compound & space group & case & experiment & theory & remark & result \\
\hline
InZnAgTe$_{3}$ & Cm & - & - & DFT (r2SCAN) & - & unit-cell parameter a 14.90 Å; b-axis lattice constant 4.477 Å; length of lattice vector c 6.401 Å; calculated density 5.779 g cm⁻³; average nearest-neighbor distance 2.688 Å; lattice angle β of the conventional cell 115.4 ° \\
Ga$_{6}$NP$_{5}$ & P3m1 & +0.5% biaxial strain parallel to (0001) & - & DFT (PBEsol) & - & E$_{strain}$ 0.403 meV atom⁻¹; avg. in-plane stress (+ = tension) 0.987 GPa \\
Al$_{5}$NiPtBa & Imm2 & - & - & PET-OMat-S (machine-learned potential) & - & incompressibility 68 GPa \\
Ni$_{5}$Co & P2/m & under biaxial strain of +1.5% in the (100) plane, other dimensions fixed & - & DFT (PBEsol) & - & net spin moment 0.80 μB/atom \\
ordered Sc$_{0.6}$Ga$_{0.4}$N & I$\bar{4}$m2 & -3.6% biaxial strain parallel to (001) & - & SCAN+rVV10 & - & electron effective mass 0.90 m0 \\
AlB2-type hafnium diboride & P6/mmm & - & - & TPSS & - & N(E) within ~0.2 eV of E$_{F}$ 0.102 states/eV per atom \\
GeO2 & I4/m & - & GeO2 (P42/mnm): volume 9.21 Å³/atom (diffraction) & MACE-MPA-0 (machine-learned potential) & - & mean atomic volume 11.9 Å³/atom \\
Al$_{2}$In & P$\bar{3}$m1 & -2% biaxial strain parallel to (0001) & - & DFT (r2SCAN) & - & N(E) within ~0.2 eV of E$_{F}$ 0.395 states/eV per atom; ⟨v$_{F}$⟩ 13.27 10⁵ m/s; avg. in-plane stress (+ = tension) -2.696 GPa \\
K2NiF4-type rubidium tetrafluorozincate & - & - & - & BLYP & doubtful & orientationally averaged effective hole mass (harmonic average) 2.224 m0 \\
AgZrBa$_{4}$O$_{8}$ & Cmmm & - & - & SevenNet-0 (machine-learned potential) & - & incompressibility 87 GPa \\
ZnPb$_{4}$S$_{3}$Se$_{2}$ & I4mm & - & - & DFT (PBEsol) & - & calculated lowest direct bandgap 0.758 eV \\
Pb$_{2}$RbCsBr$_{6}$ & P4/mmm & applied [110]–[001] shear of +1.2% & - & DFT (r2SCAN) & - & calculated lowest direct bandgap 2.017 eV \\
NbCrBa$_{2}$O$_{6}$ & Fm$\bar{3}$m & - & - & TASK & not the ground state & max. atomic spin moment m$_{s}$ 2.954 μ_B \\
LuF$_{3}$ (lutetium fluoride) & Pm$\bar{3}$m & - & LuF3 (Pnma): static permittivity 9.093 (along a, 295 K, polarized infrared reflectance) & DFT (PBEsol) & - & static dielectric constant κ 6.4 \\
Cu$_{5}$Ag & P$\bar{6}$2m & - & - & PET-MAD-S 1.6 (machine-learned potential) & - & mean atomic volume 12.5 Å³/atom \\
Pd$_{2}$PtFeMn$_{2}$ & P4mm & in the Mn$_{2}$FePtNi$_{2}$ lattice & - & WC & - & net spin moment 1.81 μB/atom \\